Calculated properties

WAlO4 (C2/m), +4.5% shear strain between [100] and [010]
functional: PBEsol
theoretical VBM–CBM gap: 1.07 eV

Cu2HgSiSe4 (I-42m), ε_biax = -1.5% in the (001) plane
functional: PET-OMAD-S (machine-learned potential)
mean atomic volume: 21.8 A^3/atom

K2CaCl4 (C2/m), +2% biaxial strain in the (010) plane
functional: PBEsol
total (electronic + ionic) dielectric constant: 6.7

BaVNiP2 (I-4m2), ε_biax = -0.8% in the (110) plane
functional: r2SCAN
frequency of the lowest Γ-point optical mode (negative values denote imaginary frequencies): 85.91 cm^-1

ZrTiPbN2 (Cmcm)
functional: SevenNet-l3i5 (machine-learned potential)
remark: doubtful: it relaxed to a cell whose proportions differ from the given one's by over 8%
mean atomic volume: 16.7 A^3/atom

Ta2WNbC4 (Cmmm)
functional: MACE-MPA-0 (machine-learned potential)
mean atomic volume: 11.1 A^3/atom

NaBaYWO6 (F-43m)
functional: r2SCAN
theoretical direct gap E_g,dir: 2.953 eV

SrPt3Si2 (P6/mmm), on the lattice of SrPt3Ga2
functional: optB88-vdW
theoretical VBM–CBM gap: 0.00 eV

GaSnSb (P-3m1), +1.5% uniaxial strain parallel to [1-100]
functional: OFR2
mean density of states in a window of roughly ±0.2 eV centred on E_F: 0.026 states/eV per atom
E_strained − E_unstrained: 1.517 meV per atom
uniaxial stress σ (positive in tension): 0.992 GPa

open-framework Si (Si24) (Cmcm), -1.6% uniaxial strain along [010]
functional: spline MEAM (force field)
remark: without LO-TO splitting
ω_max(Γ): 650 cm^-1
experiment: unstrained Si (diamond cubic, Fd-3m): highest zone-centre phonon 520 cm⁻¹ (single crystal, micro-Raman)

TaNbMoAl (P4mm)
functional: PBEsol
remark: without LO-TO splitting
ω_max(Γ): 304 cm^-1

TeO3 (Pnna)
functional: SCAN
theoretical direct gap E_g,dir: 2.127 eV

GdIrSi3 (I4mm)
functional: PBEsol
mean density of states in a window of roughly ±0.2 eV centred on E_F: 0.315 states/eV per atom
spin polarization near the Fermi level: -13.77 %
highest spin moment of any atom: 6.922 μ_B

FrBiF6 (R-3)
functional: PET-MAD-S 1.6 (machine-learned potential)
remark: without LO-TO splitting
ω_max(Γ): 535 cm^-1

Sn2Ge3SiN8 (R3m), +1.5% uniaxial strain along [0001]
functional: r2SCAN
a: 5.930 Å
length of lattice vector c: 14.96 Å
mass density: 6.511 g/cm^3
mean nearest-neighbor separation: 1.940 Å
shortest bond length from Sn to its first coordination sphere: 2.015 Å
distance from tin to the furthest atom in its first coordination sphere: 2.147 Å

IrRuO4 (P-421m), superlattice, 2/2 stacking
functional: r2SCAN
mean atomic volume: 10.5 A^3/atom

Zr3Mo3N4 (R32)
functional: optB88-vdW
formation energy from the elements: -1.02 eV atom⁻¹

CdAs2 (I4122), ε_biax = -4.5% in the (110) plane
functional: BLYP+D3(BJ)-ATM
frequency of the lowest Γ-point optical mode (negative values denote imaginary frequencies): 32.28 cm^-1

La10CuAu (I4/mmm)
functional: PBEsol
mean atomic volume: 30.4 A^3/atom

Ti3ZnCo2 (P4/mmm)
functional: PET-OMat-S (machine-learned potential)
remark: without LO-TO splitting
ω_max(Γ): 282 cm^-1

CaPdAg4 (F-43m), (111) plane strained biaxially by +1%, remaining dimensions unchanged
functional: SevenNet-l3i5 (machine-learned potential)
remark: without LO-TO splitting
ω_max(Γ): 225 cm^-1

D022 VAl3, +1.6% uniaxial strain parallel to [100]
functional: LDA
remark: without LO-TO splitting
ω_max(Γ): 396 cm^-1

MnSe2 (P63/mmc)
functional: rVV10
remark: not the ground state; doubtful: it relaxed to a cell whose proportions differ from the given one's by over 8%
frequency of the lowest Γ-point optical mode (negative values denote imaginary frequencies): 22.26 cm^-1

Ca6Si2O (Fm-3m)
functional: SG4
VRH shear modulus G: 40.99 GPa
Hill-averaged Young's modulus: 95.22 GPa
elastic stiffness coefficient c11: 95.54 GPa
elastic stiffness coefficient c12: 22.54 GPa
elastic stiffness coefficient c44: 44.29 GPa
Poisson's ratio (Hill): 0.162

ordered Sc0.25In0.5Al0.25N (R-3m), ε_biax = +2.4% in the (0001) plane
functional: PET-OMat-S (machine-learned potential)
mean atomic volume: 12.0 A^3/atom

ScHgZnAl (F-43m), at the lattice parameters of ScAgZnAl
functional: WC
mean density of states in a window of roughly ±0.2 eV centred on E_F: 0.277 states/eV per atom
⟨v_F⟩: 4.581 10⁵ m/s

Hg6STe5 (C222)
functional: r2SCAN
mass density: 7.678 g/cm^3
mean nearest-neighbor separation: 2.737 Å
a: 6.469 Å
b-axis lattice constant: 19.34 Å
length of lattice vector c: 6.478 Å
mean bond length between the Hg site and its 4 nearest neighbours: 2.802 Å

ordered In1.5Ga0.5Te3 (R3)
functional: PBEsol
frequency of the lowest Γ-point optical mode (negative values denote imaginary frequencies): 30.11 cm^-1

Zn3Ga (I4/mmm)
functional: LDA
mean density of states in a window of roughly ±0.2 eV centred on E_F: 0.291 states/eV per atom
⟨v_F⟩: 14.14 10⁵ m/s

HfPt2S5Se (P3m1)
functional: r2SCAN+D3(BJ)
formation energy from the elements: -0.91 eV atom⁻¹

NbW3TiC5 (P3m1)
functional: PET-OMat-S (machine-learned potential)
VRH shear modulus G: 167.7 GPa
Hill-averaged Young's modulus: 427.3 GPa
elastic stiffness coefficient c11: 563.5 GPa
elastic stiffness coefficient c12: 176.1 GPa
elastic stiffness coefficient c13: 151.3 GPa
elastic stiffness coefficient c33: 765.7 GPa

CuAuAg4 (C2/m)
functional: r2SCAN
remark: doubtful: the cell and its end members may not have kept one structure
AuAg2–CuAg2 mixing energy (Immm endmembers as reference): 14.72 meV per atom